Simulation summary

At the HSE06 level, MoRu4Al3 (P4/mmm) shows a DOS near E_F (about ±0.2 eV) of 0.230 states/eV per atom, an isotropic shear modulus μ (Hill approximation) of 135.2 GPa, a modulus of elasticity (Hill average) of 344.5 GPa, a second-order elastic constant C11 of 441.3 GPa, a second-order elastic constant C12 of 167.0 GPa and a second-order elastic constant C13 of 154.9 GPa.

According to LDA, ScNiBi₂ (P4/nmm) (at 1 GPa) has a DOS near E_F (about ±0.2 eV) of 0.634 states/eV per atom.

According to PBEsol, a 2D slab of VOCl (+1.2% biaxial strain in its plane) has a DOS near E_F (about ±0.2 eV) of 0.785 states/eV per atom, a spin polarisation near the Fermi level of 99.89 %, a largest local magnetic moment (spin contribution) of 1.799 μ_B, a strain energy E_s of 2.594 meV/atom and a mean in-plane 2D stress (positive = tensile) of 1.846 N/m.

At the mBEEF level, CaSc₂Pt₃ (P4/mmm) (+3% uniaxial strain along [001], other dimensions held) shows a DOS near E_F (about ±0.2 eV) of 0.528 states/eV per atom.

According to AM05, Ti₄GaSn (P-6m2) has a DOS near E_F (about ±0.2 eV) of 1.051 states/eV per atom.

At the SCAN level, Ir₂Rh₃Ag (P3m1) shows a DOS near E_F (about ±0.2 eV) of 1.172 states/eV per atom.

At the PBEsol level, Zr₆RuRh (I4/mmm) shows a DOS near E_F (about ±0.2 eV) of 0.953 states/eV per atom, an isotropic shear modulus μ (Hill approximation) of 49.85 GPa, a modulus of elasticity (Hill average) of 132.3 GPa, a second-order elastic constant C11 of 192.5 GPa, a second-order elastic constant C12 of 110.8 GPa and a second-order elastic constant C13 of 94.84 GPa.

At the PBEsol level, TiMo₄Ge₃ (I4/mmm) shows a DOS near E_F (about ±0.2 eV) of 0.900 states/eV per atom.

According to GAM, La₂AlSi₂ (Immm) has a DOS near E_F (about ±0.2 eV) of 0.642 states/eV per atom.

At the PBEsol level, Li₃CoC₄ (Immm) shows a DOS near E_F (about ±0.2 eV) of 0.254 states/eV per atom, a spin polarisation near the Fermi level of -37.36 %, an isotropic shear modulus μ (Hill approximation) of 49.09 GPa, a modulus of elasticity (Hill average) of 120.0 GPa, a largest local magnetic moment (spin contribution) of 0.202 μ_B and a VRH Poisson's ratio of 0.222.

According to PBEsol, Ti₅Si (P-62m) (at 5 GPa) has a DOS near E_F (about ±0.2 eV) of 1.062 states/eV per atom and a H − H(R32) of 39.29 meV/atom.

According to PBEsol, AgIn₆Bi (P4/mmm) has a DOS near E_F (about ±0.2 eV) of 0.418 states/eV per atom.

At the PBEsol level, Zr₅Au₃ (P4/mmm) shows a DOS near E_F (about ±0.2 eV) of 0.763 states/eV per atom, an isotropic shear modulus μ (Hill approximation) of 39.12 GPa, a modulus of elasticity (Hill average) of 107.0 GPa, a second-order elastic constant C11 of 179.8 GPa, a second-order elastic constant C12 of 97.88 GPa and a second-order elastic constant C13 of 126.8 GPa.

According to PBEsol, NpCo2 (Fd-3m) (+2.25% biaxial strain in the (001) plane) has a DOS near E_F (about ±0.2 eV) of 1.967 states/eV per atom, a spin polarisation near the Fermi level of 58.35 %, a largest local magnetic moment (spin contribution) of 2.646 μ_B, a strain energy E_s of -23.40 meV/atom and an average of the two in-plane principal stresses (tension taken as positive) of 4.077 GPa. In the lab, unstrained NpCo2 (Fd-3m) shows an ordered moment of 0.5 μB (powder, for Np, 5 K, polarized neutron diffraction at 60 kOe).

At the r2SCAN level, Cr₂NiSn₃ (Cmmm) shows a DOS near E_F (about ±0.2 eV) of 0.457 states/eV per atom and a largest local magnetic moment (spin contribution) of 3.218 μ_B.

At the TM level, BaMgAu (P-62m) (+3% uniaxial strain along [11-20]) (remark: doubtful: the cells may differ in a second way, such as a distortion that only some of them made, so their differences needn't come from the stated change) shows a DOS near E_F (about ±0.2 eV) of 0.753 states/eV per atom.

According to PBEsol, NiPd2Sn4 (Cm) (-3% biaxial strain in the (010) plane) has a DOS near E_F (about ±0.2 eV) of 0.384 states/eV per atom, a strain energy E_s of 17.54 meV/atom and an average of the two in-plane principal stresses (tension taken as positive) of -5.197 GPa.

At the HSE06 level, MnInAl2 (I4/mmm) shows a DOS near E_F (about ±0.2 eV) of 0.398 states/eV per atom, a spin polarisation near the Fermi level of -22.72 % and a largest local magnetic moment (spin contribution) of 4.273 μ_B.

According to PBEsol, Ti₃VCrN₅ (R3m) has a DOS near E_F (about ±0.2 eV) of 0.484 states/eV per atom, a spin polarisation near the Fermi level of 1.98 % and a largest local magnetic moment (spin contribution) of 1.901 μ_B.

According to PBEsol, Cr₅Si (P-3m1) (on the lattice of Fe5Si) has a DOS near E_F (about ±0.2 eV) of 0.731 states/eV per atom.

According to SOGGA, Ti₃NbC₂N₂ (R-3m) (at 12 GPa) has a DOS near E_F (about ±0.2 eV) of 0.340 states/eV per atom.

At the AM05 level, U₂NiZnSn₂ (P-6m2) shows a DOS near E_F (about ±0.2 eV) of 1.514 states/eV per atom, a spin polarisation near the Fermi level of 34.88 % and a largest local magnetic moment (spin contribution) of 2.118 μ_B.

According to LDA (VWN), Fe₅Sn (P4/mmm) has a DOS near E_F (about ±0.2 eV) of 0.839 states/eV per atom, a spin polarisation near the Fermi level of -28.94 % and a largest local magnetic moment (spin contribution) of 2.578 μ_B.

According to WC, InBiS₂ (R-3m) has a DOS near E_F (about ±0.2 eV) of 0.141 states/eV per atom, an isotropic shear modulus μ (Hill approximation) of 17.48 GPa, a modulus of elasticity (Hill average) of 47.98 GPa, a second-order elastic constant C11 of 86.20 GPa, a second-order elastic constant C12 of 38.45 GPa and a second-order elastic constant C13 of 34.02 GPa.